{"formula": "InO6ScY2", "sg": "R3, #146", "xc": "MACE-MPA-0 (machine-learned potential)", "elastic constant C44 [GPa]": 63.58, "Poisson's ratio (Hill average)": 0.309, "longitudinal speed of sound in a polycrystal [km/s]": 6.576, "transverse speed of sound in a polycrystal [km/s]": 3.454, "elastic Debye temperature [K]": 480.8}
{"formula": "Ba2O6TaTi", "sg": "P4/mmm, #123", "xc": "MACE-MPA-0 (machine-learned potential)", "elastic constant C44 [GPa]": 88.73, "Poisson's ratio (Hill average)": 0.251, "longitudinal speed of sound in a polycrystal [km/s]": 6.017, "transverse speed of sound in a polycrystal [km/s]": 3.468, "elastic Debye temperature [K]": 477.8}
{"formula": "Cl3Cs2Rb", "sg": "I4/mmm, #139", "xc": "SevenNet-l3i5 (machine-learned potential)", "elastic constant C44 [GPa]": 1.33}
{"formula": "MoP", "sg": "I41md, #109", "experimental value": "MoP (hexagonal WC-type, P-6m2): Debye temperature 573 K (single crystal, calorimetric, specific heat)", "xc": "PET-OMat-S (machine-learned potential)", "elastic constant C44 [GPa]": 102.0, "Poisson's ratio (Hill average)": 0.273, "longitudinal speed of sound in a polycrystal [km/s]": 7.052, "transverse speed of sound in a polycrystal [km/s]": 3.942, "elastic Debye temperature [K]": 535.3}
{"formula": "NbO6SnSr2", "sg": "P4/m, #83", "xc": "MACE-MPA-0 (machine-learned potential)", "elastic constant C44 [GPa]": 67.02, "Poisson's ratio (Hill average)": 0.263, "longitudinal speed of sound in a polycrystal [km/s]": 6.122, "transverse speed of sound in a polycrystal [km/s]": 3.472, "elastic Debye temperature [K]": 479.6}
{"formula": "AlGaInSb3", "sg": "P3m1, #156", "xc": "PBE", "remark": "doubtful", "elastic constant C44 [GPa]": 21.82, "Poisson's ratio (Hill average)": 0.278, "Vickers hardness (empirical estimate) [GPa]": 3.361, "longitudinal speed of sound in a polycrystal [km/s]": 3.824, "transverse speed of sound in a polycrystal [km/s]": 2.119, "elastic Debye temperature [K]": 220.9}
{"formula": "CHfN2V2", "sg": "P3m1, #156", "xc": "PET-OMAD-S (machine-learned potential)", "elastic constant C44 [GPa]": 188.5}
{"formula": "Al3As2P", "sg": "P3m1, #156", "xc": "MACE-MPA-0 (machine-learned potential)", "elastic constant C44 [GPa]": 33.07, "Poisson's ratio (Hill average)": 0.314, "Vickers hardness (empirical estimate) [GPa]": 5.620, "longitudinal speed of sound in a polycrystal [km/s]": 6.518, "transverse speed of sound in a polycrystal [km/s]": 3.394, "elastic Debye temperature [K]": 401.0}
{"formula": "Pb2CdS3", "sg": "P-3m1", "xc": "MACE-MPA-0 (machine-learned potential)", "elastic constant C44 [GPa]": 27.00, "Poisson's ratio (Hill average)": 0.341, "longitudinal speed of sound in a polycrystal [km/s]": 3.454, "transverse speed of sound in a polycrystal [km/s]": 1.696, "elastic Debye temperature [K]": 194.4}
{"formula": "Ga4TeSe2S", "sg": "P3m1", "xc": "SevenNet-l3i5+D3(BJ) (machine-learned potential)", "elastic constant C44 [GPa]": 5.33}
{"formula": "BiK2NbO6", "sg": "P4/mmm, #123", "xc": "SevenNet-0 (machine-learned potential)", "elastic constant C44 [GPa]": 61.57, "Poisson's ratio (Hill average)": 0.209, "longitudinal speed of sound in a polycrystal [km/s]": 6.245, "transverse speed of sound in a polycrystal [km/s]": 3.789, "elastic Debye temperature [K]": 511.8}
{"formula": "Na", "sg": "P63/mmc", "xc": "MACE-MPA-0 (machine-learned potential)", "elastic constant C44 [GPa]": 2.67}
{"formula": "beta-N4Sn3", "experimental value": "N4Sn3 (Fd-3m): nanoindentation hardness 13 GPa (polycrystal, load 0.003 N, nanoindentation)", "xc": "PET-OMat-S (machine-learned potential)", "elastic constant C44 [GPa]": 20.20, "Poisson's ratio (Hill average)": 0.376, "Vickers hardness (empirical estimate) [GPa]": 4.478, "longitudinal speed of sound in a polycrystal [km/s]": 5.113, "transverse speed of sound in a polycrystal [km/s]": 2.280, "elastic Debye temperature [K]": 297.1}
{"formula": "ordered GeSe0.4Te0.6", "sg": "R-3m, #166", "xc": "PET-OMat-S (machine-learned potential)", "elastic constant C44 [GPa]": 47.82, "Poisson's ratio (Hill average)": 0.231, "longitudinal speed of sound in a polycrystal [km/s]": 3.808, "transverse speed of sound in a polycrystal [km/s]": 2.251, "elastic Debye temperature [K]": 253.0}
{"formula": "O6Pb2SnZr", "sg": "P4/mmm, #123", "xc": "MACE-MPA-0 (machine-learned potential)", "elastic constant C44 [GPa]": 64.93, "Poisson's ratio (Hill average)": 0.292, "longitudinal speed of sound in a polycrystal [km/s]": 5.530, "transverse speed of sound in a polycrystal [km/s]": 2.996, "elastic Debye temperature [K]": 408.7}
{"formula": "fcc Pt", "experimental value": "C44 76 GPa (fcc), Poisson's ratio 0.38 (fcc, commercial purity), longitudinal speed of sound 3.96 km/s (298 K), transverse speed of sound 1730 m/s, or 1.73 km/s (293 K), Debye temperature 234 K (0 K)", "xc": "PBE", "elastic constant C44 [GPa]": 69.54, "Poisson's ratio (Hill average)": 0.392, "longitudinal speed of sound in a polycrystal [km/s]": 3.988, "transverse speed of sound in a polycrystal [km/s]": 1.679, "elastic Debye temperature [K]": 226.3}